| crystal | symmetry | system | method | remark | result | experiment |
|---|---|---|---|---|---|---|
| ZrGeSi4N8 | F-43m, #216 | - | GFN1-xTB (tight binding) | - | volume 9.8 Å³ per atom | - |
| CrSiTe3 | R-3, #148 | - | LDA | - | largest spin moment on one atom 3.562 μB | ordered moment = 2.86 μB (layered rhombohedral, single crystal, for Cr, 2 K, dc magnetization) |
| PtTaAs2Br2 | Pm, #6 | - | PBE+D3(BJ) | - | lattice constant a 5.912 Å; lattice constant b 3.261 Å; lattice constant c 7.462 Å; density 8.512 g/cm³; mean distance to the nearest neighbour 2.578 Å; β of the conventional cell 111.6 ° | - |
| δ′-Ti2N(001) | - | thickness t = 4.4 Å | LDA | - | work function 3.20 eV | - |
| ceria (CeO2) | Fm-3m, #225 | lanthanum incorporated on the cerium sublattice, 1 out of 8 | HSE03 | - | calculated widest gap near the Fermi level 3.005 eV; calculated gap between filled and empty levels 0.000 eV | undoped CeO2 (Fm-3m): band gap = 3.2 eV (bulk) |
| SnRbCsBr6 | F-43m, #216 | - | PBEsol | - | bulk modulus 12 GPa | - |
| In3AgNa2S6(010) | C2/m, #12 | thickness t = 11.3 Å | PBEsol | - | ionization potential 5.36 eV | - |
| SnAl3 | I4/mmm, #139 | - | revPBE+SOC | doubtful: it includes the strain energy of another functional's geometry | formation energy 0.18 eV per atom | - |
| PtS2 | P-3m1, #164 | two-dimensional structure, 2-layer | LDA | - | ionization potential 5.60 eV | - |
| AuBr | Fddd, #70 | tellurium incorporated on the bromine sublattice, doped at 1 in 16, biaxially strained by +2% in the (110) plane | r2SCAN | - | net spin moment of the cell 1 μB; largest spin moment on one atom 0.306 μB | - |
| Sb2SSeTe | Pm, #6 | two-dimensional structure, 3-layer | PBE+D3 | doubtful | ionization potential 4.51 eV | - |
| W3Nb | P4/mmm, #123 | neutral niobium antisite on the tungsten site (next to 8 W), simulation box of 32 atoms | r2SCAN | - | density of states within about 0.4 eV of the Fermi level 0.407 states/eV per atom | - |
| pyrite-type PtSb2(001) | - | thickness t = 9.8 Å | PBE | - | mean distance to the nearest neighbour 2.649 Å; distance between the film's outermost nuclei 7.992 Å; shortest distance between two atoms 2.638 Å | - |
| Ga2AlPAs2 | Imm2 | (010) surface, 4.0 Å film | PBE | - | mean distance to the nearest neighbour 2.370 Å; distance between the film's outermost nuclei 3.330 Å; shortest distance between two atoms 2.298 Å | - |
| hcp Pb | P63/mmc | (10-10) surface, 9.0 Å film | PBEsol | - | surface energy 0.41 J/m² | Pb (Fm-3m): mean surface energy = 0.56 J/m² (generally measured just below melting point) |
| CrSeTe | P3m1, #156 | - | rev-vdW-DF2 | - | density of states within about 0.4 eV of the Fermi level 0.530 states/eV per atom; spin polarisation near the Fermi level 55.91 %; largest spin moment on one atom 2.587 μB | - |